DFT results

α-PbO2-type germanium(IV) oxide (Pbcn, no. 60) by r²SCAN+D3(BJ)-ATM → mean electronic relative permittivity 4.087, long-wavelength refractive index (mean over directions) 2.022 [experiment: GeO2 (P42/mnm): electronic permittivity 4.1 (in the basal plane); GeO2 (quartz, P3121): refractive index 1.735]
ordered YSc0.5In0.5N2 (Cmmm, no. 65), at 4 GPa by r²SCAN (remark: doubtful) → mean electronic relative permittivity 8.508, long-wavelength refractive index (mean over directions) 2.917
LiAlPb2O6 (R3, no. 146) by PBEsol (remark: doubtful) → mean electronic relative permittivity 6.056, long-wavelength refractive index (mean over directions) 2.461
ordered In0.25Ga0.25Al0.5P (Cm, no. 8), (001)-plane biaxial strain: -4.5% by r²SCAN+D3(BJ) → mean electronic relative permittivity 8.354, long-wavelength refractive index (mean over directions) 2.890
ordered Sc0.2In0.6Al0.2N (R3m, no. 160) by r²SCAN+D3(BJ) (remark: doubtful) → mean electronic relative permittivity 6.703, long-wavelength refractive index (mean over directions) 2.589
KAuSe (Pnma, no. 62) by PBEsol → mean electronic relative permittivity 4.693, long-wavelength refractive index (mean over directions) 2.166
Al2WO6 (P-31m, no. 162), (0001)-plane biaxial strain: -1.2% by AM05 → mean electronic relative permittivity 5.267, long-wavelength refractive index (mean over directions) 2.295, birefringence (extraordinary less ordinary index) 0.224
Ti2PtNiGe2 (R3m, no. 160) by AM05 (remark: doubtful) → mean electronic relative permittivity 21.22, long-wavelength refractive index (mean over directions) 4.607
MgPbP2O8 (C2/m, no. 12) by PBEsol (remark: doubtful) → mean electronic relative permittivity 3.854, mean lattice thermal conductivity at 300 K 5.209 W/(m K), mean lattice thermal conductivity at 300 K with a single isotope of each element 5.228 W/(m K), long-wavelength refractive index (mean over directions) 1.963
ZrTiO4 (I41md) by r²SCAN → mean electronic relative permittivity 5.722, long-wavelength refractive index (mean over directions) 2.392, birefringence (extraordinary less ordinary index) 0.160 [experiment: ZrTiO4 (Pbcn): refractive index 2.2 (film, at 500 nm)]
Sn3Pb5O12 (P1) by PBEsol (remark: doubtful) → mean electronic relative permittivity 7.411, long-wavelength refractive index (mean over directions) 2.722
MgCdZn2Te4 (P-42m) by PBEsol (remark: doubtful) → mean electronic relative permittivity 8.045, mean lattice thermal conductivity at 300 K 6.274 W/(m K), lattice thermal conductivity across the c axis at 300 K 6.391 W/(m K), lattice thermal conductivity along the c axis at 300 K 6.042 W/(m K), mean lattice thermal conductivity at 300 K with a single isotope of each element 6.434 W/(m K), long-wavelength refractive index (mean over directions) 2.836
ordered ThNBr0.75Cl0.25 (I4mm, no. 107) by PBEsol → mean electronic relative permittivity 6.482, long-wavelength refractive index (mean over directions) 2.546, birefringence (extraordinary less ordinary index) -0.165
beta-TaNO, (001)-plane biaxial strain: +1% by r²SCAN+D3(BJ)-ATM → mean electronic relative permittivity 7.886, long-wavelength refractive index (mean over directions) 2.808
HfThCl8 (I-4m2), +0.5% biaxial strain in the (110) plane by GAM → mean electronic relative permittivity 3.954, long-wavelength refractive index (mean over directions) 1.988
cubic perovskite CsYbCl3, under uniaxial strain of +1.6% in the [110] direction by PBEsol (remark: doubtful) → mean electronic relative permittivity 2.905, long-wavelength refractive index (mean over directions) 1.704
cadmium thioindate (CdIn2S4) (I-42m, no. 121) by PBEsol (remark: doubtful) → mean electronic relative permittivity 6.346, long-wavelength refractive index (mean over directions) 2.519 [experiment: CdIn2S4 (Fd-3m): electronic permittivity 6.5, refractive index 2.55]
Ag2Cu2TiTe4 (I-42m, no. 121) by PBEsol (remark: doubtful) → mean electronic relative permittivity 11.70, long-wavelength refractive index (mean over directions) 3.420
scheelite-type BaWO4 (I41/a) by PBEsol → mean electronic relative permittivity 3.548, long-wavelength refractive index (mean over directions) 1.883, birefringence (extraordinary less ordinary index) 0.003 [experiment: refractive index 1.84]
YAgS2 (P2/m, no. 10) by PBEsol → mean electronic relative permittivity 7.408, long-wavelength refractive index (mean over directions) 2.722
RbCdSbF6 (P312) by r²SCAN+D3(BJ)-ATM → mean electronic relative permittivity 2.297, long-wavelength refractive index (mean over directions) 1.516, birefringence (extraordinary less ordinary index) -0.124
half-Heusler HfIrSb by PBEsol (remark: doubtful) → mean electronic relative permittivity 15.83, long-wavelength refractive index (mean over directions) 3.979
ordered Rb0.5Na0.5MgAs (P4mm, no. 99), lattice fixed to that of KNaMg2As2 by PBEsol (remark: doubtful) → mean electronic relative permittivity 7.671, long-wavelength refractive index (mean over directions) 2.770
RbK2Ag3Sb2 (R-3m, no. 166) by HLE16 → mean electronic relative permittivity 5.758, long-wavelength refractive index (mean over directions) 2.400
CsZnSbBrCl5 (P1, no. 1) by r²SCAN → mean electronic relative permittivity 3.048, long-wavelength refractive index (mean over directions) 1.746
strontium metatantalate (SrTa2O6) (P-31m, no. 162) by r²SCAN+D3(BJ) → mean electronic relative permittivity 3.766, long-wavelength refractive index (mean over directions) 1.941, birefringence (extraordinary less ordinary index) -0.300
AgAl3P2Te2 (P-4m2) by PBEsol (remark: doubtful) → mean electronic relative permittivity 9.060, mean lattice thermal conductivity at 300 K 3.063 W/(m K), lattice thermal conductivity across the c axis at 300 K 4.117 W/(m K), lattice thermal conductivity along the c axis at 300 K 0.955 W/(m K), mean lattice thermal conductivity at 300 K with a single isotope of each element 3.086 W/(m K), long-wavelength refractive index (mean over directions) 3.010
ordered ZnS0.5Se0.5 (P-4m2, no. 115), (001)-plane biaxial strain: +2.4% by PBEsol → mean electronic relative permittivity 6.802, long-wavelength refractive index (mean over directions) 2.608, birefringence (extraordinary less ordinary index) -0.048
BeCd3Se4 (I-42m) by PBEsol (remark: doubtful) → mean electronic relative permittivity 7.405, long-wavelength refractive index (mean over directions) 2.721
ZrTiN2O (C2/m, no. 12) by PBEsol (remark: doubtful) → mean electronic relative permittivity 10.75, long-wavelength refractive index (mean over directions) 3.279
KInMoWO8 (P3m1) by PBEsol → mean electronic relative permittivity 3.031, long-wavelength refractive index (mean over directions) 1.741, birefringence (extraordinary less ordinary index) -0.056
Rb3LuBrCl5 (P1, no. 1) by r²SCAN+D4 → mean electronic relative permittivity 2.436, long-wavelength refractive index (mean over directions) 1.561